Simulation summary

Within DFT-LDA, calcium pyrovanadate (Ca<sub>2</sub>V<sub>2</sub>O<sub>7</sub>) (space group P-1, #2) (+3% uniaxial strain along [010], other dimensions held) is found to have a theoretical smallest direct gap of 2.801 eV. In experiments on unstrained Ca2V2O7 (P-1), the band gap is 2.67 eV (powder, UV-visible absorption edge).